Calculated properties

1. Hg-Tl compound Hg6Tl (space group #123): r2SCAN+rVV10 average volume per atom 27.0 Å3/atom
2. K2CuP4O12 (space group #9): r2SCAN meta-GGA average volume per atom 13.7 Å3/atom [expt.: volume 13.70 Å³/atom (diffraction)]
3. Ti3GeC2 MAX phase(10-10) surface: the study of adsorption in HSE06+D4 (starting from r2SCAN's structures) ΔE_O* (HSE06+D4) -0.86 eV
4. Sc6FeSb2 (scandium iron antimonide) (space group #189): GGA-PBEsol incompressibility 82 GPa